First-principles data

According to PET-OMAD-S (machine-learned potential), RbYAg8 (space group C2/m) has an energy of formation of 0.07 eV/atom.
Experiment gives AgBr (Fm-3m) a band gap of 2.71 eV. At the PBE0 level, zinc blende AgBr shows a calculated band gap of 2.68 eV.
As measured, HgTe (F-43m) has a volume of 33.50 Å³/atom (diffraction). According to MACE-MPA-0+D3(BJ) (machine-learned potential), HgTe (space group F-43m, no. 216) has a volume of 35.4 Å³/atom.
According to HSE06@PBE, ordered HfGe0.5Si0.5O4 (space group I-4, no. 82) has a calculated band gap of 6.37 eV.